Calculated properties

TiWB2 (space group Amm2) | derived from r2SCAN, and from the RPA on the lowest face (on RPBE's orbitals, with r2SCAN's relaxation) | shear modulus times atomic spacing, normalized by the random-phase approximation (RPA) surface energy: 14.6
LiH2SeI (space group Pmma) | r2SCAN+D4 | crystal density: 3.39 g/cm^3 | energy relative to the most stable decomposition products: 26 meV per atom
ZnMnTi2O6 (space group R3) | r2SCAN+U | calculated Eg^dir: 2.51 eV
Ti2Ga(21-30) (space group P63/mmc) | r2SCAN | work function: 4.0 eV
BeCdSi2As4 (space group I-4) | an optimally tuned hybrid with spin-orbit coupling | calculated band gap Eg: 1.8 eV
LiErO2(121) (space group P21/c) | r2SCAN | surface energy: 1.0 J/m^2
LaPd2Pt3 (space group P6/mmm) | LDA | bulk modulus K: 200 GPa
monoclinic AlNbO4 (space group C2/m) | r2SCAN | volume: 12 A^3/atom
La4Pt3Te (space group P63/mmc) | r2SCAN+rVV10 (remark: with spin-orbit coupling) | energy relative to the most stable decomposition products: 46 meV per atom
manganese(III) fluoride (space group C2/c) | r2SCAN+U | crystal density: 3.67 g/cm^3 [observed: density 3.701 g/cm³ (monoclinic, VF3 type, powder, 291 K, X-ray diffraction)]
ScCu2 (space group I4/mmm) | r2SCAN | Wulff shape elongation: 1.15 | flatness of the crystal's equilibrium form: 1 | Wulff area ratio A_{hkl}/A_total for the dominant form: 33 % | average surface energy γ_avg of the Wulff particle: 1.59 J/m^2 | formation energy E_f of 5 nm NPs: -0.056 eV per atom | sphericity of the Wulff shape: 0.93
AgMn31N32 (space group I4/mmm) | r2SCAN | bulk modulus K: 212 GPa
Ta2TeS3 (space group Imm2) | r2SCAN | bulk modulus K: 33 GPa
V6AuSi (space group Pm-3) | r2SCAN+rVV10 | bulk modulus K: 210 GPa
Pb2TmSbO6 (space group C2/c) | DD-RSH-CAM (remark: 4f levels left out) | calculated difference between the lowest direct and fundamental band gaps (E_dir − Eg) in DD-RSH-CAM: 0.00 eV
ordered GeSe0.75S0.25 (space group Pmn21), Ga on the Ge site | the study of a defect (r2SCAN, against HSE06's band edges) | E_form (mid-gap Fermi level, growth conditions favoring the defect): 0.73 eV
Sc3SiN2 (space group P63/mmc), (10-10) surface | r2SCAN+rVV10 | work function: 2.9 eV
Cu16Mg8FeSn7Te32 (space group I-42m) | r2SCAN+rVV10 | crystal density: 5.48 g/cm^3 | energy relative to the most stable decomposition products: 38 meV per atom | crystal binding energy relative to isolated atoms: 3.31 eV per atom | electronic DOS g(EF): 0.13 per eV per atom
CdO (space group Fm-3m) | r2SCANh | calculated Eg^dir: 2.22 eV | crystal density: 8.25 g/cm^3 | energy relative to the most stable decomposition products: -345 meV per atom [observed: smallest direct gap 2.35 eV (rocksalt, direct optical gap), density 8.27 g/cm³ (halite, calculated from molar volume)]
Mg2SeS (space group P3m1) | r2SCAN+rVV10 | volume: 24 A^3/atom
Re2Rh (space group Cmcm) | r2SCAN+rVV10 | volume: 14 A^3/atom
Bi16Ti15WO56 (space group P-1) | HSE06 | calculated band gap Eg: 0.7 eV
wurtzite indium phosphide | HSE06+D3 | volume: 25 A^3/atom [observed: InP (F-43m): volume 25.27 Å³/atom (diffraction)]
Li2SiS3 (space group Cmc21) | HSE06 | calculated band gap Eg: 4.1 eV